First-principles data

Q: What does RPBE give for jamesonite FePb<sub>4</sub>Sb<sub>6</sub>S<sub>14</sub> (remark: it relaxed far from the starting structure)?
A: The a-axis length is 4.081 Å, the b-axis lattice constant is 21.343 Å, the unit-cell parameter c is 17.140 Å and the interaxial angle β is 91.91 °.

Q: What does DFT (LDA) give for orthorhombic FeLuO<sub>3</sub>?
A: The a-axis length is 5.410 Å, the b-axis lattice constant is 7.145 Å and the unit-cell parameter c is 4.923 Å.
When FeLuO3 (Pnma) is measured, a = 5.547, b = 7.565, c = 5.213 Å (diffraction, on the paper's own axes).

Task: estimate the r2SCAN+D4 result for demicheleite-(Br) (BiSBr) (space group Pnma).
Answer: a-axis length 8.277 Å, b-axis lattice constant 4.065 Å and unit-cell parameter c 9.901 Å
As measured, it has a = 8.155, b = 4.064, c = 9.86 Å (powder X-ray diffraction, on the paper's own axes).

Task: estimate the MS2 result for Ba3P3O10Cl (space group Pca21).
Answer: a-axis length 14.247 Å, b-axis lattice constant 5.604 Å and unit-cell parameter c 14.202 Å
As measured, it has a = 14.277, b = 5.597, c = 14.159 Å (293 K, diffraction, on the paper's own axes).

Task: estimate the r2SCAN+D3 result for ZnHo<sub>2</sub>BaO<sub>5</sub> (space group Pnma, orthorhombic).
Answer: a-axis length 12.228 Å, b-axis lattice constant 5.665 Å and unit-cell parameter c 7.000 Å
In experiments on it, a = 12.348, b = 5.715, c = 7.074 Å (diffraction, on the paper's own axes).

Q: What does optB88-vdW give for CsCl-type CsAu (space group Pm-3m)?
A: The a-axis length is 4.256 Å.
When it is measured, a = 4.263 Å (CsCl type).

Q: What does SCAN give for cubic trihafnium tetranitride (space group I-43d, cubic)?
A: The a-axis length is 6.671 Å.
Measurements on it find a = 6.701 Å (diffraction).

Q: What does BLYP give for RhLa (space group Cmcm, orthorhombic)?
A: The a-axis length is 4.070 Å, the b-axis lattice constant is 11.670 Å and the unit-cell parameter c is 4.295 Å.

Task: estimate the revTPSS result for α-Fe2O3 (space group R-3c).
Answer: a-axis length 5.002 Å and unit-cell parameter c 13.783 Å
As measured, it has a = 5.034, c = 13.749 Å (hematite (alpha)).

Task: estimate the HSEsol result for cementite (triiron carbide).
Answer: a-axis length 5.227 Å, b-axis lattice constant 6.385 Å and unit-cell parameter c 4.695 Å
As measured, it has a = 5.084, b = 6.75, c = 4.515 Å (220 K, diffraction, on the paper's own axes).

Task: estimate the MS2 result for Cs<sub>2</sub>Ba<sub>3</sub>P<sub>4</sub>O<sub>14</sub> (space group P2<sub>1</sub>2<sub>1</sub>2<sub>1</sub>, orthorhombic).
Answer: a-axis length 8.972 Å, b-axis lattice constant 9.702 Å and unit-cell parameter c 18.792 Å
As measured, Cs2Ba3P4O14 (P212121) has a = 9.017, b = 9.606, c = 18.689 Å (296 K, diffraction, on the paper's own axes).

Task: estimate the DFT (PBE) result for ZrCl<sub>3</sub> (zirconium(III) chloride) (space group P6<sub>3</sub>/mcm, hexagonal).
Answer: a-axis length 7.260 Å and unit-cell parameter c 6.074 Å
Experiment gives it a = 6.384, c = 6.134 Å (β).

Task: estimate the HSE06+D3 result for B1 lanthanum monotelluride.
Answer: a-axis length 6.339 Å
When it is measured, a = 6.436 Å (diffraction).

Q: What does SCAN give for Al<sub>4</sub>W (space group Cm, monoclinic)?
A: The a-axis length is 5.226 Å, the b-axis lattice constant is 17.633 Å, the unit-cell parameter c is 5.180 Å and the interaxial angle β is 99.81 °.

Task: estimate the DFT (PBE) result for C40 chromium disilicide (space group P6<sub>2</sub>22, hexagonal).
Answer: a-axis length 4.407 Å and unit-cell parameter c 6.362 Å
Experiment gives it a = 4.428, c = 6.369 Å (hexagonal CrSi2 type, 300 K).

Q: What does RPBE give for lithium nitrate (LiNO3) (space group R-3c, no. 167)?
A: The a-axis length is 4.865 Å and the unit-cell parameter c is 16.166 Å.
Experimentally, LiNO3 (R-3c) has a = 4.692, c = 15.22 Å.

Q: What does vdW-DF-cx give for cubic Laves phase Al<sub>2</sub>Lu (space group Fd-3m, cubic)?
A: The a-axis length is 7.690 Å.
Experiment gives it a = 7.744 Å (powder XRD).

Q: What does PBE+D3 give for Bi<sub>2</sub>I<sub>4</sub>O<sub>13</sub> (space group P2<sub>1</sub>2<sub>1</sub>2<sub>1</sub>, orthorhombic)?
A: The a-axis length is 5.729 Å, the b-axis lattice constant is 12.396 Å and the unit-cell parameter c is 16.985 Å.
Experimentally, Bi2I4O13 (P212121) has a = 5.683, b = 12.394, c = 16.849 Å (163 K, diffraction, on the paper's own axes).

Task: estimate the hybrid DFT (HSE06) result for gamma-silver(I) iodide.
Answer: a-axis length 6.625 Å
Experiment gives it a = 6.49 Å (zincblende (B3)).

Task: estimate the SCAN result for cubic Laves phase Al<sub>2</sub>Sc.
Answer: a-axis length 7.551 Å
As measured, it has a = 7.579 Å (MgCu2 type).

Task: estimate the DFT (LDA) result for cubic Mo<sub>4</sub>GaS<sub>8</sub>.
Answer: a-axis length 9.592 Å
Experimentally, it has a = 9.73 Å (single crystal, X-ray diffraction).

Q: What does HSEsol give for MAX-phase Ti<sub>2</sub>GeC?
A: The a-axis length is 3.036 Å and the unit-cell parameter c is 12.851 Å.
Experiment gives Ti2GeC (P63/mmc) a = 3.078 Å (powder).

Q: What does r2SCANh give for hemimorphite (Zn<sub>4</sub>Si<sub>2</sub>O<sub>7</sub>(OH)<sub>2</sub>·H<sub>2</sub>O)?
A: The a-axis length is 8.412 Å, the b-axis lattice constant is 10.698 Å and the unit-cell parameter c is 5.083 Å.
Experiment gives Zn4Si2O7(OH)2·H2O (Imm2) a = 8.367, b = 10.73, c = 5.115 Å (diffraction, on the paper's own axes).

Q: What does MS2 give for Tl<sub>2</sub>TeBr<sub>6</sub> (space group P4/mnc, tetragonal)?
A: The a-axis length is 7.394 Å and the unit-cell parameter c is 11.093 Å.
When it is measured, a = 7.468, c = 10.682 Å (diffraction).